## orthorhombic WRuOs(010) surface (Cmcm, orthorhombic)
r2SCAN results
work function: 4.96 eV

## orthorhombic Sc6Ti2O13 (Amm2, orthorhombic)
r2SCAN results
static dielectric constant: 19.5

## orthorhombic HfNb4Mo (Pmma, orthorhombic)
r2SCAN results
total magnetic moment per atom: 0.00 μ_B/atom

## monoclinic LaBi5O9 (Cm, monoclinic)
MPB, on r2SCAN+rVV10 with the gap of HSE06 results
shortest wavelength with anomalous dispersion in a waveguide: 757 nm

## CaYRh4 (F-43m), spin-orbit: if heavy
isotropic Eliashberg theory in r2SCAN results
isotropic Eliashberg T_c (r2SCAN, SOC-corrected where applicable): 0.4 K

## rhombohedral ScIr(BO3)2 (R-3, rhombohedral)
G0W0@r2SCAN (with r2SCAN's spin-orbit coupling added) results
calculated spin-orbit-corrected G0W0 minimum direct gap: 4.21 eV
calculated G0W0+SOC direct–fundamental gap difference: 0.12 eV

## monoclinic BiAsO3 (Cc, monoclinic)
r2SCAN+D4 results
frequency of the lowest-lying optic mode at the zone centre: 51 cm⁻¹
wavenumber of the highest vibrational mode at the Brillouin zone center with TO–LO splitting: 749 cm⁻¹
smallest principal static dielectric constant: 10.09

## tetragonal La3YSb4Te4 (P4mm, tetragonal)
r2SCAN+rVV10 results
E_form: -1.44 eV atom⁻¹

## trigonal NaLiCl2 (P3m1, trigonal)
r2SCAN results
mean atomic volume: 21.9 Å^3/atom

## orthorhombic InS
HSE06 results
calculated VBM–CBM gap: 1.80 eV
measured: band gap = 1.9 eV (single crystal, 300 K, optical measurements)

## cubic Mg3NiO4 (Pm-3m, cubic)
r2SCAN+U results
modulus of rigidity (G): 129 GPa
elastic modulus (E): 310 GPa

## hexagonal LiIr2SnGe2 (P63/mmc, hexagonal)
r2SCAN results
E_form: -0.37 eV atom⁻¹

## cubic NaSrGe2O6 (Fm-3m, cubic)
r2SCAN+rVV10 results
ρ: 5.50 g/cc
energy above the convex hull of competing phases: 158 meV/atom
crystal binding energy relative to isolated atoms: 4.83 eV atom⁻¹
density of states at the Fermi energy: 0.30 per eV per atom

## rhombohedral CoMnIn2O6 (R3, rhombohedral)
r2SCAN+U results
total magnetic moment per atom: 0.60 μ_B/atom

## orthorhombic MgV2S4 (Pnnm, orthorhombic)
r2SCAN+rVV10 results
calculated VBM–CBM gap: 0.60 eV

## Na2Sn2Br3Cl3 (R3)
r2SCAN+rVV10 results
total magnetic moment per atom: 0.00 μ_B/atom